First-principles data

Task: estimate the hybrid DFT (HSE06) result for K₄Se₃S in P3m1.
Answer: calculated bandgap energy 2.08 eV

Task: estimate the MACE-MPA-0 (machine-learned potential) result for Ga4AlP4As in I-4m2.
Answer: lowest zone-centre optic mode frequency (negative when imaginary) 68.23 1/cm

Q: What does hybrid DFT (HSE06) give for CdSnSiO₅ in C2/c (4 GPa)?
A: The longest Si–neighbour distance in the first coordination sphere is 1.631 Å and the (V − V_0)/V_0 is -3.883 %.

Q: What does DFT (LDA) give for Sc₂WB₆ in P6/mmm (remark: without LO-TO splitting)?
A: The highest phonon wavenumber at q = 0 (without LO–TO splitting) is 892 1/cm.

Task: estimate the TASK result for indium monosulfide (InS) in R3̄m.
Answer: calculated bandgap energy 1.91 eV
Experimentally, InS (orthorhombic, Pnnm) has a band gap of 1.9 eV.

Q: What does N12 give for arsenopyrite-type FeAsTe (uniaxially strained by -3% along [010], zero transverse strain)?
A: The E_strain is 17.02 meV atom⁻¹ and the axial stress under uniaxial loading (tensile positive) is -10.86 GPa.

Task: estimate the DFT (PBEsol) result for Ti₃Ir in Fm3̄m.
Answer: volume 15.0 Å³ per atom
Experiment gives Ti3Ir (Pm-3n) a volume of 15.71 Å³/atom (diffraction).

Task: estimate the DFT (r2SCAN) result for Ti₆Ga₂BC in Fm3̄m.
Answer: DOS within ~0.4 eV of E_F 0.593 states/eV per atom, frequency of the highest optical mode at Γ in the computed cell 717.6 1/cm and energy of mixing ΔE_mix (reference states: Ti₃GaC and Ti₃GaB, both in space group Pm3̄m) -3.455 meV atom⁻¹

Q: What does DFT (r2SCAN) give for LaBi₂O₄Br in P4/mmm?
A: The volume is 18.6 Å³ per atom.

Task: estimate the optB88-vdW result for BePbS₂ in C2/m (remark: doubtful: it includes the strain energy of another functional's geometry).
Answer: formation energy -0.66 eV atom⁻¹

Q: What does PET-OMat-S (machine-learned potential) give for TaVIr10 in C2/m?
A: The Hill-averaged shear modulus G_H is 193.2 GPa, the modulus of elasticity (Hill average) is 483.3 GPa, the frequency of the highest optical mode at Γ in the computed cell is 226.0 1/cm, the energy of mixing ΔE_mix (reference states: VIr₅ and TaIr₅, both in space group Cmmm) is 8.020 meV atom⁻¹, the Poisson's ratio (Hill) is 0.251 and the polycrystalline longitudinal sound velocity is 5.339 km s⁻¹.

Task: estimate the DFT (PBEsol) result for InGa₅P₃As₃ in P3m1.
Answer: volume 22.2 Å³ per atom